Simulation summary

With rev-vdW-DF2, we obtain for an ordered monolayer of the phosphonic acid C11H23O3P (R-PO(OH)2 → RPO3H* + ½ H2, R = undec-10-enyl) on clean RuAl(110) surface (3.19 molecules per nm², 2 per cell) (remark: r2SCAN+rVV10's magnetism here may be an artefact) a number of gauche torsions along the tails, Ng of 0 per cell, an average number of bonds between adsorbate and surface, Nb of 2 per molecule, an average O–Al bond length (molecule–surface) of 1.88 Å and an average O–Ru bond length (molecule–surface) of 2.23 Å.

With HSE06 at r²SCAN's lattice, we obtain for the Ga–H complex (Ga_Mg–H_i) in magnesium oxide (charge 0, C3v symmetry) a H–Ga bond length at the defect of 1.461 Å.

With r²SCAN+rVV10, we obtain for the reaction O-GeH3* + H2O → O-GeH2(OH)* + H2 (co-reactant's ligand exchange; following O-H* + Ge2H6 → O-GeH3* + GeH4; the grafted Ge is bonded to one O of the surface; GeH3 = germyl) on OH-terminated α-cristobalite SiO2(101) with 4.9 OH nm⁻² as single silanols (1.63 nm² cell) an ε_HOMO of the product slab relative to the vacuum level after removal of any volatile product of -7.86 eV, an E_LUMO of the reacted slab vs. vacuum (any gas-phase product removed) of -1.43 eV and a Δμ⊥ per cell after the step vs. the surface before it (positive outward, any gas product removed) of -0.05 e Å.

Calculations on CoReB (Pnma, No. 62) with DFT-PBEsol (remark: the lattice has imaginary phonons at 295 K in one or more functionals) yield an a of 5.5557 Å, a length of lattice vector b of 3.2696 Å and a lattice parameter c of 6.4226 Å. Experiment gives CoReB (Pnma) a = 5.648, b = 3.221, c = 6.554 Å (diffraction, on the paper's own axes).

Calculations on the S–H complex (S_O–H_i) in monoclinic hafnium oxide (on the O site with 3 Hf neighbours at a mean 2.08 Å, net spin 1 μB at charge 0 and 0 μB at charge -1) with HISS (remark: one charge is never the lowest (negative U); such values missed their lab check) yield a PL band width W(0 K) for electron capture by the 0 state of 0.63 eV.

Calculations on Ni_n (n = 4) on bare rutile-phase TiO2(110) (lowest form found, unreacted with the surface) with HSE06+D3(BJ)//r²SCAN+rVV10 (remark: the same calculation in r2SCAN+rVV10 missed its lab check; the program warned about an electronic state; depends on the slab's thickness) yield a binding energy per atom relative to isolated adatoms (positive = bound) of 0.44 eV, an Eb/n relative to isolated gas-phase atoms (positive = bound) of 2.50 eV and an energy to split into supported clusters of 2 and 2 atoms of 0.29 eV.

Calculations on the band of the symmetric Si-C stretch of CH3 bonded to Si (one mode per cell) at the reacting site before the step O-SiMe3* + TiCl4 → O-TiCl3* + SiMe3Cl (earlier: SiMe3(NMe2) binds at O-H and loses NMe2 as HNMe2) on hydroxylated α-Al2O3(0001), with 15.3 bridging OH per nm² (1.4 nm² cell) with DFT-PBEsol yield a mean length of the bonds involved in the stretch of 1.887 Å.

Calculations on gaseous GeMe(OMe) (name: methoxo(methyl)germanium) with G0W0@ωB97X-D3(BJ)//ωB97X-D3(BJ) yield an ionization energy of occupied level 7, counted from the highest, degenerate levels grouped of 15.4 eV and an ionization energy of occupied level 8, counted from the highest, degenerate levels grouped of 17.0 eV.